First-principles data

Si3As4 (P-43m) | r2SCAN+rVV10 | bulk modulus K: 68 GPa
BaCeN₂ (P6₃/mmc) | r2SCAN+rVV10 | magnetization M: 0.0 Bohr magnetons per atom
dolomite-type BaTi(BO₃)₂ (R3̄), (0001) slab | r2SCAN meta-GGA | surface energy σ: 0.7 J/m²
YPb₃ (Pm3̄m) | r2SCAN meta-GGA | density ρ: 10.27 g/cm^3 | ΔE vs. competing phases: 18 meV per atom | cohesive energy per atom: 3.51 eV per atom | density of states at the Fermi level: 0.66 per eV per atom
RbBS₂ (R3̄c) | r2SCAN+rVV10 | volume: 26 Å³ per atom; vs lab value: volume = 26.48 Å³/atom (diffraction)
C40 TaGe₂, (112̄0) slab | r2SCAN meta-GGA | surface energy σ: 1.5 J/m²
MnAlSn (P4/nmm) | r2SCAN+DMFT at 600 K with a fixed double counting, paramagnetic, from the conductivity under 0.5 eV | plasma energy from the DMFT conductivity integrated up to 0.5 eV: 2.67 eV
thortveitite-type Cd₂As₂O₇ (C2/m) | HSE06 hybrid DFT | calculated E_g: 3.7 eV